{"compound": "Sc3 Se2 Si1", "space_group": "C2/m", "system": "C2/m site ordering", "method": "r2SCAN meta-GGA", "density of states within about 0.4 eV of the Fermi energy [states/eV per atom]": 0.347, "energy relative to the C2/c ordering [meV/atom]": 0.820}
{"compound": "AgH4C2N3O2", "space_group": "P21/c", "method": "HSE06+D3(BJ)", "theoretical bandgap energy [eV]": 3.81}
{"compound": "Ge5 Nb2 Si1 W1", "space_group": "C2", "method": "PET-MAD-S 1.6 (machine-learned potential)", "GH [GPa]": 119.8, "Hill Young's modulus EH [GPa]": 283.6, "VRH Poisson's ratio": 0.183, "aggregate compressional wave velocity VP [km/s]": 5.832, "isotropic aggregate VS [km/s]": 3.632, "Debye temperature ΘD from the average sound velocity [K]": 478.4}
{"compound": "LaAg2Si2", "space_group": "I4/mmm", "method": "GGA-PBEsol", "density of states within about 0.2 eV of the Fermi energy [states/eV per atom]": 0.258}
{"compound": "C2 Nb1 Ta1", "space_group": "Pm", "method": "PET-MAD-S 1.6 (machine-learned potential)", "mean atomic volume [Å^3/atom]": 11.2}
{"compound": "Nb5 Te2", "space_group": "I4/mmm", "method": "vdW-DF3-opt1", "theoretical bandgap energy [eV]": 0.00}
{"compound": "Ca2 Fe3 O8 Sc1", "space_group": "Cm", "system": "fixed Ca2ScIn3O8 cell", "method": "HSE06 hybrid DFT", "mean nearest-neighbour (NN) spacing [Å]": 2.109, "average distance from the Fe site to its 6 nearest neighbors [Å]": 2.138}
{"compound": "Pd6CoAl2", "space_group": "Fmmm", "system": "-1% biaxial strain in the (001) plane", "method": "PET-OMat-S (machine-learned potential)", "mean atomic volume [Å^3/atom]": 14.4}
{"compound": "Ge1 Ir4 Sc2 Sn1", "space_group": "P4/nmm", "method": "HSE06 hybrid DFT", "mean atomic volume [Å^3/atom]": 15.7}
{"compound": "InGa7Se5S3", "space_group": "P3m1", "system": "-3% biaxial strain in the (0001) plane", "method": "HSE06+D3", "εzz (z normal to the (0001) plane) [%]": 1.430}
{"compound": "Pt3 Re1 Si4 Y2", "space_group": "P-4m2", "system": "(001) plane strained biaxially by +4.5%, remaining dimensions unchanged", "method": "r2SCAN meta-GGA", "theoretical bandgap energy [eV]": 0.00}
{"compound": "Al3 Co2 Ni3", "space_group": "Amm2", "system": "under 5 GPa", "method": "GGA-PBEsol", "density of states within about 0.2 eV of the Fermi energy [states/eV per atom]": 0.675, "spin polarization near EF [%]": -50.86, "maximum local spin moment [Bohr magnetons]": 0.703}
{"compound": "Mg1 O4 Sr1", "space_group": "C2", "system": "(100) plane strained biaxially by +0.5%", "method": "AM05", "harmonic mean of the directional hole effective masses [m0]": 1.905}
{"compound": "NbZn2Co", "space_group": "P4/mmm", "method": "HSE06 hybrid DFT", "formation energy [eV/atom]": 0.21}
{"compound": "Ga1 N6 Sc3 Y2", "space_group": "Pm", "method": "PET-OMAD-S (machine-learned potential)", "mean atomic volume [Å^3/atom]": 11.9}
{"compound": "As4GeS8", "space_group": "F-43m", "system": "at 4.5 GPa", "method": "DFT-LDA", "mean atomic volume [Å^3/atom]": 19.8}
{"compound": "cubic SrTiO3", "space_group": "Pm-3m", "system": "+1.2% biaxial strain in the (111) plane", "method": "PBEsol+U", "theoretical minimum direct band gap [eV]": 2.461, "experiment": "unstrained SrTiO3 (perovskite, Pm-3m): smallest direct gap = 3.75 eV (ellipsometry)"}
{"compound": "MnFe3PdPt5", "space_group": "Pmm2", "system": "on the lattice of MnFe3PdNi5", "method": "BEEF-vdW", "density of states within about 0.2 eV of the Fermi energy [states/eV per atom]": 1.000, "spin polarization near EF [%]": 13.28, "maximum local spin moment [Bohr magnetons]": 2.716}
{"compound": "HfTi2Si3", "space_group": "P-1", "method": "SCAN", "remark": "doubtful: it includes the strain energy of another functional's geometry", "energy relative to the C2 ordering [meV/atom]": -1.557}
{"compound": "Ba1 Co2 O6 Sr1", "space_group": "P-6m2", "method": "revTPSS", "theoretical bandgap energy [eV]": 0.00}
{"compound": "PdSBr", "space_group": "C2/m", "system": "+3% biaxial strain in the (001) plane", "method": "rev-vdW-DF2", "mean atomic volume [Å^3/atom]": 23.7}
{"compound": "Pt1 Ru1 Y1", "space_group": "Imma", "method": "PET-OMat-S (machine-learned potential)", "lowest q = 0 optical phonon frequency ν_opt (minus sign if imaginary) [cm^-1]": 43.87}
{"compound": "Ga2 O3", "space_group": "Pnma", "system": "uniaxial strain ∥ [100]: +2.25%", "method": "r2SCAN+D3(BJ)", "harmonic mean of the directional hole effective masses [m0]": 3.520, "E_strain [meV/atom]": 4.521, "uniaxial stress (+ tensile, − compressive) [GPa]": 5.974}
{"compound": "rhombohedral graphite (C)", "space_group": "R-3m", "method": "optB88-vdW", "mean atomic volume [Å^3/atom]": 8.7, "experiment": "volume = 8.74 Å³/atom (diffraction)"}
{"compound": "Ru2RhAl4", "space_group": "R-3m", "method": "r2SCAN meta-GGA", "density of states within about 0.2 eV of the Fermi energy [states/eV per atom]": 0.386}
{"compound": "Ge2 Ni1 Ta2", "space_group": "C2/m", "method": "GGA-PBEsol", "mean atomic volume [Å^3/atom]": 14.8}
{"compound": "As4 Ge2 Hg1 Mg1", "space_group": "I-4", "method": "MACE-MPA-0 (machine-learned potential)", "C44 [GPa]": 22.91, "VRH Poisson's ratio": 0.350, "aggregate compressional wave velocity VP [km/s]": 3.764, "isotropic aggregate VS [km/s]": 1.808, "Debye temperature ΘD from the average sound velocity [K]": 204.0}
{"compound": "Ca1 Fe1 O1 Te1", "space_group": "P2_1/m", "system": "(001) plane strained biaxially by +2%", "method": "r2SCAN meta-GGA", "cell parameter a [Å]": 4.172, "b [Å]": 6.113, "c-axis lattice parameter [Å]": 6.972, "mass per unit volume [g/cc]": 4.688, "mean nearest-neighbour (NN) spacing [Å]": 2.314, "smallest first-neighbour distance of calcium [Å]": 2.353}
{"compound": "Al2GaPAs2", "space_group": "Imm2", "system": "+2.25% shear strain between [100] and [001]", "method": "GGA-PBEsol", "mean nearest-neighbour (NN) spacing [Å]": 2.392, "smallest first-neighbour distance of aluminum [Å]": 2.369, "distance from aluminum to the furthest atom in its first coordination sphere [Å]": 2.459}
{"compound": "Cu5 Ir4 Ni1", "space_group": "P3m1", "method": "GGA-PBEsol", "mean atomic volume [Å^3/atom]": 12.7}
{"compound": "Au9Li2Cu", "space_group": "Cmmm", "method": "r2SCAN meta-GGA", "theoretical bandgap energy [eV]": 0.00}
{"compound": "Ba2 Pb1 Sr1 Te4", "space_group": "P2/m", "method": "r2SCAN meta-GGA", "lowest q = 0 optical phonon frequency ν_opt (minus sign if imaginary) [cm^-1]": 32.88}